DFT results

When intermetallic WMn₂ (space group #227) is calculated with GGA-PBEsol, the Voigt-Reuss-Hill Poisson ratio ν_VRH is 0.318, the longitudinal acoustic velocity (polycrystalline average) is 6.137 km s⁻¹, the vt (polycrystal) is 3.173 km s⁻¹ and the Debye temperature from elastic constants is 461.7 K.
We ran HSE06 on RbCaIrH₆ (rubidium calcium iridium hydride) (space group #216) and found that its Voigt-Reuss-Hill Poisson ratio ν_VRH is 0.389, its longitudinal acoustic velocity (polycrystalline average) is 3.270 km s⁻¹, its vt (polycrystal) is 1.396 km s⁻¹ and its Debye temperature from elastic constants is 200.3 K.
We ran GGA-PBEsol on V₃P (vanadium phosphide) (space group #223) and found that its Voigt-Reuss-Hill Poisson ratio ν_VRH is 0.253, its longitudinal acoustic velocity (polycrystalline average) is 8.041 km s⁻¹, its vt (polycrystal) is 4.627 km s⁻¹ and its Debye temperature from elastic constants is 669.6 K.
When intermetallic VWCu₂ (space group #65) is calculated with GGA-PBEsol, the Voigt-Reuss-Hill Poisson ratio ν_VRH is 0.377, the longitudinal acoustic velocity (polycrystalline average) is 5.009 km s⁻¹, the vt (polycrystal) is 2.224 km s⁻¹ and the Debye temperature from elastic constants is 318.8 K.
When TiVMoSnS8 (space group P2/m) is calculated with rVV10, the Voigt-Reuss-Hill Poisson ratio ν_VRH is 0.253.
We ran GGA-PBEsol on intermetallic Zr₂CuAl (space group #47) and found that its Voigt-Reuss-Hill Poisson ratio ν_VRH is 0.325, its longitudinal acoustic velocity (polycrystalline average) is 5.252 km s⁻¹, its vt (polycrystal) is 2.673 km s⁻¹ and its Debye temperature from elastic constants is 342.6 K.
We ran GGA-PBEsol on antiperovskite Sc₃InN (space group #221) and found that its Voigt-Reuss-Hill Poisson ratio ν_VRH is 0.191, its longitudinal acoustic velocity (polycrystalline average) is 6.790 km s⁻¹, its vt (polycrystal) is 4.195 km s⁻¹ and its Debye temperature from elastic constants is 533.6 K.
When HfZr₃O (hafnium zirconium oxide) (space group #221) is calculated with LDA, the Voigt-Reuss-Hill Poisson ratio ν_VRH is 0.291, the longitudinal acoustic velocity (polycrystalline average) is 5.252 km s⁻¹, the vt (polycrystal) is 2.851 km s⁻¹ and the Debye temperature from elastic constants is 365.1 K.
When intermetallic HfRhPtPd (space group #47) is calculated with GGA-PBEsol, the Voigt-Reuss-Hill Poisson ratio ν_VRH is 0.290, the longitudinal acoustic velocity (polycrystalline average) is 4.972 km s⁻¹, the vt (polycrystal) is 2.705 km s⁻¹ and the Debye temperature from elastic constants is 361.8 K.
When Cu3AsSe4 (I-42m) is measured, the longitudinal speed of sound is 3.5 km/s (298 K, ultrasound) and the transverse speed of sound is 2.1 km/s (298 K, ultrasound). When Cu3AsSe4 (sphalerite, F-43m) is measured, the Debye temperature is 169 K. We ran HSEsol on Cu₃AsSe₄ (space group #215) and found that its Voigt-Reuss-Hill Poisson ratio ν_VRH is 0.335, its longitudinal acoustic velocity (polycrystalline average) is 4.366 km s⁻¹, its vt (polycrystal) is 2.177 km s⁻¹ and its Debye temperature from elastic constants is 264.5 K.
When W3Rh (space group Pm-3n) is calculated with GGA-PBEsol, the Voigt-Reuss-Hill Poisson ratio ν_VRH is 0.318, the longitudinal acoustic velocity (polycrystalline average) is 5.244 km s⁻¹, the vt (polycrystal) is 2.708 km s⁻¹ and the Debye temperature from elastic constants is 364.1 K.
When HfReB₂ (hafnium rhenium boride) (space group #38) is calculated with GGA-PBEsol, the Voigt-Reuss-Hill Poisson ratio ν_VRH is 0.252, the longitudinal acoustic velocity (polycrystalline average) is 5.860 km s⁻¹, the vt (polycrystal) is 3.373 km s⁻¹ and the Debye temperature from elastic constants is 502.3 K.
We ran GGA-PBEsol on intermetallic ScTiRe₄ (space group #216) and found that its Voigt-Reuss-Hill Poisson ratio ν_VRH is 0.381, its longitudinal acoustic velocity (polycrystalline average) is 4.935 km s⁻¹, its vt (polycrystal) is 2.166 km s⁻¹ and its Debye temperature from elastic constants is 286.6 K.
We ran GGA-PBEsol on Nb₇Ge (niobium germanide) (space group #200) and found that its Voigt-Reuss-Hill Poisson ratio ν_VRH is 0.329, its longitudinal acoustic velocity (polycrystalline average) is 5.667 km s⁻¹, its vt (polycrystal) is 2.863 km s⁻¹ and its Debye temperature from elastic constants is 369.7 K.
We ran HSE06 on intermetallic NbV₃Au₄ (space group #139) and found that its Voigt-Reuss-Hill Poisson ratio ν_VRH is 0.299, its longitudinal acoustic velocity (polycrystalline average) is 3.749 km s⁻¹, its vt (polycrystal) is 2.008 km s⁻¹ and its Debye temperature from elastic constants is 259.9 K.
We ran GGA-PBEsol on intermetallic TaRuPtCu (space group #47) and found that its Voigt-Reuss-Hill Poisson ratio ν_VRH is 0.306, its longitudinal acoustic velocity (polycrystalline average) is 5.163 km s⁻¹, its vt (polycrystal) is 2.731 km s⁻¹ and its Debye temperature from elastic constants is 375.6 K.
When intermetallic AgNi₄Sn (space group #216) is calculated with GGA-PBEsol, the Voigt-Reuss-Hill Poisson ratio ν_VRH is 0.379, the longitudinal acoustic velocity (polycrystalline average) is 4.808 km s⁻¹, the vt (polycrystal) is 2.122 km s⁻¹ and the Debye temperature from elastic constants is 303.7 K.
We ran HSE06 on intermetallic NbCoCu₄ (space group #216) and found that its Voigt-Reuss-Hill Poisson ratio ν_VRH is 0.366, its longitudinal acoustic velocity (polycrystalline average) is 5.242 km s⁻¹, its vt (polycrystal) is 2.412 km s⁻¹ and its Debye temperature from elastic constants is 349.5 K.
Experimentally, LiBr (Fm-3m) has a Poisson's ratio of 0.256 (298 K, isotropic value quoted from compiled elastic data), a longitudinal speed of sound of 3.621 km/s (isotropic speed), a transverse speed of sound of 2.083 km/s (rock salt, 295 K, Hill average of single-crystal elastic constants, ultrasonic pulse) and a Debye temperature of 249 K (NaCl structure, 298 K, from elastic constants). When rock salt LiBr is calculated with GGA-PBEsol, the Voigt-Reuss-Hill Poisson ratio ν_VRH is 0.230, the longitudinal acoustic velocity (polycrystalline average) is 3.868 km s⁻¹, the vt (polycrystal) is 2.292 km s⁻¹ and the Debye temperature from elastic constants is 279.4 K.
When BAs (F-43m) is measured, the Poisson's ratio is 0.22 (cubic) and the Debye temperature is 800 K (zincblende). When c-BAs is calculated with GGA-PBEsol, the Voigt-Reuss-Hill Poisson ratio ν_VRH is 0.152, the longitudinal acoustic velocity (polycrystalline average) is 7.720 km s⁻¹, the vt (polycrystal) is 4.947 km s⁻¹ and the Debye temperature from elastic constants is 677.2 K.
When Zr3TaN (space group Pm-3m) is calculated with HSE06, the Voigt-Reuss-Hill Poisson ratio ν_VRH is 0.252, the longitudinal acoustic velocity (polycrystalline average) is 5.844 km s⁻¹, the vt (polycrystal) is 3.364 km s⁻¹ and the Debye temperature from elastic constants is 424.1 K.
When Cu₃InC (copper indium carbide) (space group #221) is calculated with GGA-PBEsol, the Voigt-Reuss-Hill Poisson ratio ν_VRH is 0.362, the longitudinal acoustic velocity (polycrystalline average) is 4.920 km s⁻¹, the vt (polycrystal) is 2.290 km s⁻¹ and the Debye temperature from elastic constants is 329.9 K.
When IrO₂ (iridium oxide) (space group #205) is calculated with r²SCAN, the Voigt-Reuss-Hill Poisson ratio ν_VRH is 0.296, the longitudinal acoustic velocity (polycrystalline average) is 6.473 km s⁻¹, the vt (polycrystal) is 3.482 km s⁻¹ and the Debye temperature from elastic constants is 540.5 K.
We ran GGA-PBEsol on laurite (RuS₂) and found that its Voigt-Reuss-Hill Poisson ratio ν_VRH is 0.226, its longitudinal acoustic velocity (polycrystalline average) is 7.694 km s⁻¹, its vt (polycrystal) is 4.580 km s⁻¹ and its Debye temperature from elastic constants is 619.4 K.